Simulation summary

r²SCAN+U+rVV10 predicts that Fe2OBr4 [C2/m] has a volume of 30 Å3/atom.
r²SCAN+rVV10 gives Ca2(CN2)Te [P2/m] a heat of formation of -1.3 eV per atom.
r²SCAN+rVV10 predicts that RbRuBr6 [R-3m] has a heat of formation of -0.7 eV per atom.
GGA-PBE predicts that Zr2Al [Fddd] has a volume of 21 Å3/atom.
HSE predicts that K2PtSe2 [Immm] has a calculated minimum vertical gap between the valence and conduction bands of 2.59 eV.
GGA-PBE predicts that Ge [P43212] has a calculated bandgap energy of 0.3 eV.
r²SCAN+rVV10 gives Th3O4S2 [Pnma] a magnetization M of 0.0 μB per atom.
LAK predicts that LiMgP [P4/nmm] has a heat of formation of -0.7 eV per atom.
r²SCAN gives K2SrSn4 [P21/m] a volume of 38 Å3/atom.
r²SCAN+rVV10 predicts that Mn3Ti2V3O12 [P1] has a heat of formation of -2.7 eV per atom.
r²SCAN+rVV10 gives CuAuI2 [Ibam] a magnetization M of 0.0 μB per atom.
r²SCAN+rVV10 predicts that CsVOF3 [P4212] has a volume of 16 Å3/atom. Experiment gives CsVOF3 (Pbam) a volume of 17.16 Å³/atom (150 K, diffraction).
r²SCAN+U+rVV10 predicts that K3Mn2CrO6 [C2/m] has a magnetization M of 0.0 μB per atom.
HSE gives RbFe(CO3)2 [R-3m] a heat of formation of -1.6 eV per atom.
r²SCAN predicts that Rb2TaOF5 [I4] has an ε∞ (r2SCAN) of 2.12.
r²SCAN gives MnPd3Ge2 [Pnma] (remark: the magnetic order is undecided) a magnetization M of 0.7 μB per atom.